manganese telluride (MnTe) in No. 225, spins alternating (111) planes / GGA-PBEsol / volume: 22.6 Å³ per atom [measured: MnTe (P63/mmc): volume 25.20 Å³/atom (diffraction)]
Mg2Zn3O5 in R3m / GGA-PBEsol / volume: 11.8 Å³ per atom
cubic BaTiO3 in Pm-3m, -3.6% uniaxial strain along [111] / PET-OMAD-S (machine-learned potential) / volume: 12.3 Å³ per atom [measured: unstrained BaTiO3 (Pm-3m): volume 13.14 Å³/atom (298 K, diffraction)]
Ga in Cmce, -0.8% uniaxial strain along [010] / MACE-MPA-0 (machine-learned potential) / volume: 20.2 Å³ per atom [measured: unstrained Ga (Cmce): volume 19.47 Å³/atom (diffraction)]
AlB2-type scandium diboride, +2% uniaxial strain along [11-20] / GGA-PBE / volume: 10.2 Å³ per atom [measured: unstrained ScB2 (P6/mmm): volume 10.08 Å³/atom (diffraction)]
O6PbRu2Sr in No. 121, +1% biaxial strain in the (001) plane / MACE-MPA-0 (machine-learned potential) / volume: 12.8 Å³ per atom
Cd3Mg4O7 in No. 44 / r²SCAN / volume: 13.6 Å³ per atom
HfSi5N8 in I-4 / PET-OMat-S (machine-learned potential) / volume: 10.7 Å³ per atom